At the PBEsol level, SbAs₃Te₆ [P2₁/m] (+3.6% isotropic strain within the (001) plane) shows an atomic volume of 30 A^3/atom.
According to r2SCAN+rVV10, BaMgAuSi₂ [I4̄m2] has an atomic volume of 22 A^3/atom.
At the r2SCAN+rVV10 level, Pt₄S₆SeTe [P3m1] shows an atomic volume of 20 A^3/atom.
According to r2SCAN, HfSn2SiO8 [Pmmn] has an atomic volume of 11 A^3/atom.
At the r2SCAN level, B2 TiRu (+1.5% uniaxial strain parallel to [111]) shows an atomic volume of 15 A^3/atom. Measurements on unstrained TiRu (Pm-3m) find a volume of 14.47 Å³/atom (diffraction).
According to PBEsol, HfTi2PdNi3Sb4 [Pm] has an atomic volume of 18 A^3/atom.
At the r2SCAN+D3(BJ) level, Mo₂Re₂S₇Se [P3m1] (under 2 GPa) shows an atomic volume of 17 A^3/atom.
At the r2SCAN level, GdAgS₂ [R3̄m] shows an atomic volume of 22 A^3/atom. As measured, GdAgS2 (P21) has a volume of 22.65 Å³/atom (diffraction).